Within SevenNet-0+D3(BJ) (machine-learned potential), PdGd2BaO5 (space group #127) is found to have a mean atomic volume of 14.4 Å^3/atom. In experiments on it, the volume is 14.25 Å³/atom (diffraction).
Within DFT (PBEsol), Co2Al3 (space group R-3m) is found to have a mean atomic volume of 12.7 Å^3/atom.
The (100) surface of Nb2NiGe2 (space group C2/m) (12.8 Å film) was studied in HSE12s, where its D(E) averaged from about 0.2 eV below to about 0.2 eV above EF equals 0.348 states/eV per atom.
Hg2Ag4SeSI4 (space group #8) was studied in evGW@r2SCAN, where its theoretical band gap equals 2.89 eV.
A neutral Zr vacancy in a sheet of TiZr3S8 (supercell size: 36 atoms) was studied in HSE06 hybrid DFT, where its EA equals 5.18 eV.
A neutral K vacancy (6-fold site) in MnK4Br6 (space group #167) (supercell size: 44 atoms) was studied in r2SCAN meta-GGA, where its theoretical widest band gap in the vicinity of the Fermi level equals 3.121 eV and its theoretical E_LUMO − E_HOMO equals 0.000 eV.
Zn5Ag2Ir (space group #12) was studied in HSE06 hybrid DFT, where its D(E) averaged from about 0.4 eV below to about 0.4 eV above EF equals 0.233 states/eV per atom.
Within r2SCAN meta-GGA, the (11-20) surface of AlB2-type BaGa2 (space group P6/mmm) (8.7 Å film) is found to have an E_vac − EF of 2.99 eV.
Within MS-B86bl, a (100) slab of InRh2La2 (space group #127) (7.6-Å-thick slab) is found to have a D(E) averaged from about 0.2 eV below to about 0.2 eV above EF of 0.431 states/eV per atom.
Within rev-vdW-DF2, a W atom occupying a vanadium lattice site in Cu3Au-type Ir3V (1 of 8 replaced) is found to have a D(E) averaged from about 0.4 eV below to about 0.4 eV above EF of 0.694 states/eV per atom.
A neutral Ge vacancy (site 3 of 5) in SnGe11 (space group #157) (supercell size: 36 atoms) was studied in DFT-LDA, where its theoretical E_LUMO − E_HOMO equals 0.029 eV.
Within r2SCAN meta-GGA, Mo3As (space group #223) is found to have a bulk modulus K of 250 GPa.
A 2D form of BiSeBr (space group #156) (2L) was studied in sX-LDA, where its theoretical band gap equals 1.65 eV. As measured, bulk BiSeBr (Pnma) has an optical gap of 1.54 eV (light polarised E perpendicular to c).
A P atom occupying an O lattice site (next to 3 Ga and 1 Ni) in inverse spinel Ga2NiO4 (space group #74) (1 of 16 replaced) was studied in WC (remark: not the ground state; doubtful: it includes the strain energy of another functional's geometry), where its substitution energy E_sub equals 5.40 eV.
A neutral O interstitial in ZnLaF5 (space group #15) (supercell size: 28 atoms) was studied in mBEEF, where its theoretical widest band gap in the vicinity of the Fermi level equals 4.359 eV and its theoretical E_LUMO − E_HOMO equals 4.359 eV.
A neutral Ti vacancy in epsilon-Ti2N (Ti-rich case, periodic cell with 24 atoms) was studied in DFT-LDA (remark: doubtful: it includes the strain energy of another functional's geometry), where its energy of formation equals 4.43 eV.
Y substituting for Bi in GeBi2Te4 (space group R-3m) (25% Y) was studied in HISS, where its theoretical widest band gap in the vicinity of the Fermi level equals 1.116 eV and its theoretical E_LUMO − E_HOMO equals 1.116 eV. In experiments on undoped GeBi2Te4 (R-3m), the band gap is 0.2 eV.
Within MACE-MPA-0 (machine-learned potential), a Ti atom occupying a Co lattice site in Heusler Co2FeGe (1 of 16 replaced) is found to have a substitution energy E_sub of -0.12 eV.
Au2GdSi2 (space group #139) was studied in PET-OMat-S (machine-learned potential), where its mean atomic volume equals 19.0 Å^3/atom. When it is measured, the volume is 18.30 Å³/atom (diffraction).
ScYN2 (space group #12) was studied in PET-MAD-S 1.6 (machine-learned potential), where its bulk modulus K equals 161 GPa.
Within WC, a Ru atom occupying a Mg lattice site in wolframite-type MoMgO4 (1 of 4 replaced) (remark: doubtful: it includes the strain energy of another functional's geometry) is found to have a substitution energy E_sub of 5.12 eV.
A (11-20) slab of HgCaI2 (space group #166) (11.0-Å-thick slab) was studied in DFT-LDA, where its VBM depth below vacuum equals 6.10 eV.
Within r2SCAN meta-GGA, a (010) film of HfZr3Nb (about 14 Å thick (on the ordered crystal's own axes)) is found to have a D(E) averaged from about 0.2 eV below to about 0.2 eV above EF of 1.253 states/eV per atom.
Within MACE-MPA-0 (machine-learned potential), the (010) surface of MnFe2Co8Ni (space group Cmm2) (15.7 Å film) is found to have a specific surface energy of 2.69 J/m².
Ta2La2O5Se2 (space group #139) was studied in MACE-MPA-0 (machine-learned potential), where its C44 equals 19.57 GPa, its Poisson's ratio (Voigt–Reuss–Hill average) equals 0.288, its speed of sound (longitudinal, polycrystalline) equals 4.187 km s⁻¹, its speed of sound (shear waves, polycrystal) equals 2.283 km s⁻¹ and its Debye temperature derived from elastic moduli equals 290.6 K.
Within HSE06 hybrid DFT, a (001) slab of KRbS (space group #62) (9.4-Å-thick slab) is found to have a specific surface energy of 0.24 J/m².
Within r2SCAN meta-GGA, a neutral H interstitial in Ga2PSb (space group #1) (supercell size: 32 atoms, reference: pure elements) is found to have an energy of formation of 1.76 eV.
A (110)-cut slab of MnSc2Mg2S6 (~10 Å thick, indexed on the ordered crystal's axes, outermost S replaced by Te) was studied in HSE06 hybrid DFT, where its theoretical band gap equals 2.08 eV.
A Ni atom occupying a Co lattice site in Co2La (space group #227) (1 of 16 replaced) was studied in DFT (PBEsol), where its largest on-site spin moment equals 0.000 μB.
A (110) slab of CrW3V4 (space group #123) (10.7-Å-thick slab) was studied in r2SCAN meta-GGA, where its theoretical band gap equals 0.00 eV.
Within HSE12s, a (11-20) slab of AlAuTi (space group #194) (4.4-Å-thick slab) (remark: doubtful: it includes the strain energy of another functional's geometry) is found to have a specific surface energy of 1.65 J/m².
Ba4BiI5 (space group Immm) was studied in HSE06 hybrid DFT, where its lattice constant a equals 5.241 Å, its b lattice parameter equals 9.494 Å and its lattice parameter c equals 20.12 Å.